When rhombohedral Bi2IrLiO6 (space group R3) is calculated with PBEsol (remark: without LO-TO splitting), the top optical phonon is 623 cm⁻¹.
We ran r2SCAN on InPO4 (space group F-43m) (remark: without LO-TO splitting) and found that its top optical phonon is 1139 cm⁻¹.
We ran LDA on tetragonal SnV2 (space group I4/mmm) (at a pressure of 6 GPa) (remark: without LO-TO splitting) and found that its top optical phonon is 304 cm⁻¹.
Experiment gives In2CdTe4 (I-42m) at ambient pressure a highest zone-centre phonon of 169 cm⁻¹ (infrared reflectivity). When defect chalcopyrite In2CdTe4 (at a pressure of 2 GPa) is calculated with PBEsol (remark: without LO-TO splitting), the top optical phonon is 185 cm⁻¹.